RbSeO4 in P-1 by MACE-MPA-0 (machine-learned potential) => volume 20 Å³ per atom
Ba2I3Br in P-3m1 by DFT (PBEsol) => hole mass (harmonic mean over directions) 0.659 m_e
Sc2Si4O11 in P-1 by r²SCAN+D3(BJ) => volume 14 Å³ per atom
Ni2Ir2GeSi in P4mm by hybrid DFT (HSE06) => bulk modulus 250 GPa
Chevrel-phase Mo3Se4 by GFN1-xTB (tight binding) => volume 23 Å³ per atom [experiment: volume = 21.06 Å³/atom (diffraction)]
Bi2PbTe2Se2 in P2/m, +1.5% uniaxial strain along [100] by r²SCAN+rVV10 => calculated band gap 0.6 eV
Mn5Pt4Au in P4/mmm by PET-OMat-S (machine-learned potential) (remark: not the ground state) => elastic constant C44 82.55 GPa, Poisson's ratio (Hill average) 0.317, longitudinal speed of sound in a polycrystal 3.976 km/s, transverse speed of sound in a polycrystal 2.059 km/s, elastic Debye temperature 276.4 K
Ba2FeF6 in I4/mmm by SevenNet-0 (machine-learned potential) (remark: without LO-TO splitting) => top optical phonon 432 cm⁻¹
Sr2YRuO6 in C2/m by SevenNet-0 (machine-learned potential) => energy of formation -2.5 eV per atom
MoWNbTa in P-43m by DFT (r2SCAN) => energy of formation -0.1 eV per atom
GaB3N4 in Imm2, at 6 GPa by r²SCAN+D4 (remark: doubtful) => hole mass (harmonic mean over directions) 0.738 m_e
CuCoFe2B4 in Imm2, -1.6% uniaxial strain along [100] by DFT (PBEsol) => lattice constant a 2.852 Å, lattice constant b 2.995 Å, lattice constant c 14.64 Å, density 7.368 g/cm³, mean distance to the nearest neighbour 1.941 Å, shortest distance from Fe to its first shell of neighbours 2.002 Å
Pb3Cd2S3Se2 in R-3m by mTASK => calculated smallest direct gap 1.971 eV
CsO2I in C2/c by DFT (PBEsol) => density 5.306 g/cm³, mean distance to the nearest neighbour 2.154 Å, lattice constant a 7.522 Å, lattice constant b 7.620 Å, lattice constant c 7.229 Å, β of the conventional cell 118.2 °
Zn2Pt2Sc in P4/mmm, on the lattice of LaPt2Zn2 by optB88-vdW+U => calculated band gap 0.0 eV
ZnCuNiSr in R3m by TASK => density of states within about 0.2 eV of the Fermi level 0.391 states/eV per atom, mean Fermi velocity 5.719 10⁵ m/s
ZnLiNaS2 in P3m1 by hybrid DFT (HSE06) => calculated band gap 3.0 eV [experiment: ZnLiNaS2 (alloy, P-3m1): band gap = 3.41 eV (UV-Vis transmission)]
C6H4BCl3N2Te in C2/m, on the lattice of C6H4BCl3N2Se by HSE06+D3(BJ) => mean electron mass 1.79 electron masses
CuPd3Mg4 in Cmmm by hybrid DFT (HSE06) (remark: doubtful: it includes the strain energy of another functional's geometry) => energy relative to the I4/mmm order 0.145 meV/atom
RhZnTi4 in P4/nmm by DFT-LDA => calculated band gap 0.0 eV
Co7Ge in Pmm2 by MACE-MPA-0 (machine-learned potential) => bulk modulus 188 GPa
Pt2SSe3, freestanding sheet, on the lattice of Ge2SSe3 by DFT (PBEsol) (remark: doubtful) => ionization potential 5.6 eV
Co2MgB2 in I4/mmm by hybrid DFT (HSE06) => elastic constant C33 281.7 GPa, elastic constant C44 108.6 GPa, Poisson's ratio (Hill average) 0.239, longitudinal speed of sound in a polycrystal 7.711 km/s, transverse speed of sound in a polycrystal 4.517 km/s, elastic Debye temperature 703.4 K
CdMg7S6Se2 in P3m1 by DFT-LDA => hole mass (harmonic mean over directions) 0.619 m_e
Ti2VMo2 in R-3m, at 4 GPa by HSE12s => calculated band gap 0.0 eV
Sn4HfS4Se6 in P3m1 by r²SCAN+D3(BJ) => volume 25 Å³ per atom
In3AuAl3Ge2 in P-62m, +2.4% biaxial strain in the (10-10) plane, other dimensions held by DFT (PBEsol) => density of states within about 0.2 eV of the Fermi level 0.402 states/eV per atom, mean in-plane stress, positive in tension 3.427 GPa
Sc2GaN3 in Cmcm, +1.5% biaxial strain in the (100) plane by hybrid DFT (HSE06) => calculated band gap 2.2 eV
AlGa4P3As2 in Imm2 by GFN1-xTB (tight binding) => lowest optical phonon at the zone centre (negative if imaginary) 59.29 cm⁻¹
TiSiO4 (titanium orthosilicate) in I4_1/a, +1.5% uniaxial strain along [110] by QSGW => calculated smallest direct gap 5.197 eV
monoclinic benzene (C6H6) in P21/c, at 1.5 GPa by DFT-LDA => lowest optical phonon at the zone centre (negative if imaginary) 60.65 cm⁻¹
InAu2Ti in P4/mmm by DFT (r2SCAN) (remark: without LO-TO splitting) => top optical phonon 221 cm⁻¹